Compound; Space group; Case; measured; Method; Remark; Result
Y₃GaN₄; P-43m; -; -; GW (G0W0 from PBE); -; calculated band gap 1.11 eV
GeSiO4; P21/c; +1% uniaxial strain along [010], other dimensions held; -; rigid-ion Morse (force field); -; "energy relative to the unstrained cell 1.169 meV/atom; uniaxial stress, positive in tension 4.211 GPa"
Hf2S; P63/mmc; +1% biaxial strain in the (11-20) plane, other dimensions held; -; PET-OMat-S (machine-learned potential); -; "energy relative to the unstrained cell 3.729 meV/atom; mean in-plane stress, positive in tension 3.009 GPa"
RbCsClI; P4mm; -3.6% biaxial strain parallel to (001); -; optB88-vdW; -; volume 45.3 Å³/atom
pyrochlore cadmium pyrotantalate; -; -; -; HSE06@PBE; -; calculated smallest direct gap 4.108 eV
K₅TeCl₃; P-62m; -; -; PBEsol; doubtful: it includes the strain energy of another functional's geometry; formation energy -1.43 eV/atom
Sn₂Al₂O₇; C2/m; -; -; vdW-DF-C09; doubtful: it relaxed to a cell whose proportions differ from the given one's by over 8%; calculated smallest direct gap 1.498 eV
NbTaLi₂O₆; R-3; -; -; r²SCAN; doubtful; hole mass (harmonic mean over directions) 1.706 m_e
In₄Ba₅S₇Te₄; Imm2; +2% biaxial strain parallel to (001); unstrained In4Ba5S7Te4 (Imm2): volume = 31.43 Å³/atom (293 K, diffraction); PBEsol; -; volume 31.5 Å³/atom
TaTiC₂; R-3m; under uniaxial strain of -0.8% in the [1-100] direction; -; PBEsol; -; "density of states within about 0.2 eV of the Fermi level 0.293 states/eV per atom; energy relative to the unstrained cell 1.055 meV/atom; uniaxial stress, positive in tension -4.020 GPa"
ordered InSe₀.₂₅S₀.₇₅; P3m1; -; -; revPBE+D3(BJ); -; calculated smallest direct gap 0.752 eV
GeZn₄O₅; R3m; -; -; PBE; -; volume 13.1 Å³/atom
Heusler MnCo2Sb; Fm-3m; -; -; WC; -; net magnetic moment 1.44 μB/atom
PtNiRuTi; P4mm; -; -; WC; -; "density of states within about 0.2 eV of the Fermi level 1.069 states/eV per atom; mean Fermi velocity 2.136 10⁵ m/s"
ordered Ta₀.₅Nb₀.₅P; Imm2; under uniaxial strain of -1% in the [100] direction; -; r²SCAN; -; "energy relative to the unstrained cell 1.193 meV/atom; uniaxial stress, positive in tension -2.469 GPa"
Ga4Al2P5As; Pmm2; -1.5% uniaxial strain along [010], other dimensions held; -; r²SCAN; -; mean electron effective mass 0.38 m_e
Bi₂Ag₃AsSe₆; P-3m1; -; -; PBE; -; volume 24.1 Å³/atom
WMoP₂Cl₂; P-6m2; -; -; PBE+D3(BJ); -; volume 17.0 Å³/atom
4H-zinc sulphide; P6₃mc; -; "a = 3.814, c = 12.46 Å (4H); ZnS (phase not stated): density = 4.04 g/cm³"; LDA; -; "lattice constant a 3.748 Å; lattice constant c 12.28 Å; density 4.335 g/cm³; mean distance to the nearest neighbour 2.296 Å; shortest distance from Zn to its first shell of neighbours 2.295 Å; longest distance from Zn to its first shell of neighbours 2.301 Å"
PbMg2SeTe2; Imm2; +1% uniaxial strain along [010]; -; SCAN; -; mean electron effective mass 0.56 m_e
Pd₂EuGe₂; P4/nmm; +1.5% biaxial strain parallel to (110); -; revPBE; -; largest spin moment on one atom 7.002 μB
ordered Zn₀.₅Cd₀.₅Te; P-4m2; +3.6% biaxial strain parallel to (001); -; PET-OMat-S (machine-learned potential); -; volume 33.7 Å³/atom
Zn₂CdTe₃; P3m1; under uniaxial strain of +2% in the [1-100] direction; -; PBE; -; lowest optical phonon at the zone centre (negative if imaginary) 30.91 cm⁻¹
ordered W₀.₅Mo₀.₅S₂; -; two-dimensional crystal; -; PBE0@PBE; -; electron affinity 3.31 eV